Simulation summary

At the DFT (PBE) level, rocksalt TiN (space group Fm-3m) shows a stiffness matrix element C44 of 166.6 GPa, a νH of 0.223, a polycrystalline P-wave velocity of 9.948 km/s, an aggregate shear-wave velocity VS of 5.941 km/s and a Debye temperature ΘD from the average sound velocity of 921.9 K. Measurements on it find a C44 of 163 GPa (cubic), a Poisson's ratio of 0.23 (298 K), a longitudinal speed of sound of 9.4 km/s (Brillouin scattering), a transverse speed of sound of 5.72 km/s (Brillouin scattering) and a Debye temperature of 636 K (rock-salt (B1)). At the HSE06 hybrid DFT level, W2F5 (space group P4/mmm) shows a calculated bandgap of 0.00 eV. At the DFT (PBEsol) level, HfZr5Ti4Si6 (space group Amm2) shows a calculated bandgap of 0.00 eV. According to DFT (PBEsol), ordered Sr0.5Ca0.5O (space group P-6m2) (uniaxially strained by +2% along [1-100]) has an a of 3.457 angstrom, a unit-cell edge length c of 5.976 angstrom, a theoretical density of 4.348 g/cm3, a mean NN distance of 2.449 angstrom, a d_min(Ca–first shell) of 2.427 angstrom and a maximum distance from Ca to its first-shell neighbors of 2.477 angstrom. At the DFT (PBEsol) level, ordered Si0.25Ge0.75 (space group P3m1) ((0001) in-plane biaxial strain of +2%) shows an a of 4.026 angstrom, a unit-cell edge length c of 19.42 angstrom, a theoretical density of 4.494 g/cm3, a mean NN distance of 2.438 angstrom, a d_min(Ge–first shell) of 2.415 angstrom and a maximum distance from Ge to its first-shell neighbors of 2.474 angstrom. According to CHGNet 0.3.0 (machine-learned potential), Mo (space group Im-3m) (pressure: 3 GPa) has an atomic volume of 15.7 Å³ per atom. Measurements on Mo (Im-3m) at ambient pressure find a volume of 15.57 Å³/atom (diffraction). According to DFT (PBEsol), MnFePtCo (space group P4mm) ((100) in-plane biaxial strain of -1.2%) (remark: doubtful) has a unit-cell edge length c of 6.491 angstrom, a theoretical density of 12.34 g/cm3, a mean NN distance of 2.471 angstrom, a d_min(Co–first shell) of 2.394 angstrom, a maximum distance from Co to its first-shell neighbors of 2.785 angstrom and a relative change in the (100) interplanar spacing of 1.256 %. At the DFT (PBEsol) level, ordered Na0.5Li0.5H (space group P4/mmm) ((001) in-plane biaxial strain of +2%) shows a relative change in the (001) interplanar spacing of -0.841 %. At the DFT (PBEsol) level, PbSiC2 (space group P3m1) shows an atomic volume of 14.0 Å³ per atom. According to revTPSS, SiIn (space group I-4m2) (pressure: 2 GPa) has a density of states within about 0.2 eV of the Fermi energy of 0.453 states/eV per atom and a ⟨vF⟩ of 10.65 10⁵ m/s. According to DFT (PBEsol), Li2VSe2 (space group Fmm2) ((001) in-plane biaxial strain of -2%) has a net spin moment of 0.60 Bohr magnetons per atom. At the HSE06@PBE level, BaHfS3 (space group P3m1) shows a calculated bandgap of 2.41 eV. According to DFT (PBE), ErNi4As12 (space group Im-3) has a formation energy per atom of -0.26 eV per atom. According to DFT (PBE), D023 HfAl3 (space group I4/mmm) (at 5 GPa) has a density of states within about 0.2 eV of the Fermi energy of 0.280 states/eV per atom. According to SevenNet-l3i5 (machine-learned potential), CoAl3 (space group Pm-3m) (uniaxially strained by -2.4% along [111]) has an E(ε) − E(0) of 3.444 meV atom⁻¹ and a uniaxial normal stress (compression negative) of -3.451 GPa. According to DFT (PBEsol), GeSi2O6 (space group C222) (uniaxial [010] strain of +3%, laterally clamped) has a mean NN distance of 1.639 angstrom, a d_min(Ge–first shell) of 1.745 angstrom and a maximum distance from Ge to its first-shell neighbors of 1.745 angstrom. At the r2SCAN meta-GGA level, ordered Hf0.5Zr0.5O2 (space group P-4m2) shows a calculated bandgap of 4.85 eV. At the PBE+D3(BJ) level, CaAgAs (space group P63/mmc) shows a stiffness matrix element C44 of 29.77 GPa, a νH of 0.267, a polycrystalline P-wave velocity of 4.295 km/s, an aggregate shear-wave velocity VS of 2.422 km/s and a Debye temperature ΘD from the average sound velocity of 287.5 K. In the lab, CaAgAs (P-62m) shows a Debye temperature of 278 K (single crystal, calorimetric, low-temperature Cp/T fit with T^3 and T^5 terms). According to DFT (PBEsol), Sr2CrGeO6 (space group Fm-3m) has a density of states within about 0.2 eV of the Fermi energy of 0.371 states/eV per atom, a degree of spin polarisation around EF of 100 % and a maximum spin magnetic moment on a single atom of 1.907 μB. According to PET-MAD-S 1.6 (machine-learned potential), TiNb5N6 (space group P-6m2) has a bulk modulus B of 236 GPa. At the SCAN level, PdSe (space group P42/m) (remark: doubtful: it includes the strain energy of another functional's geometry) shows a formation energy per atom of -0.39 eV per atom. At the SevenNet-0 (machine-learned potential) level, AgCuAs2S2 (space group Pmn21) ((010) in-plane biaxial strain of -2%) shows an E(ε) − E(0) of 2.941 meV atom⁻¹ and a mean biaxial stress (tension positive) of -1.087 GPa. At the DFT (PBE) level, Co2PtPd (space group Pmmm) (ferromagnetic (010) sheets with alternating magnetization) shows a density of states within about 0.4 eV of the Fermi energy of 1.430 states/eV per atom and a maximum spin magnetic moment on a single atom of 1.922 μB. According to PET-MAD-S 1.6 (machine-learned potential), chalcopyrite MgSiN2 (uniaxially strained by -2.25% along [110]) has an atomic volume of 10.5 Å³ per atom.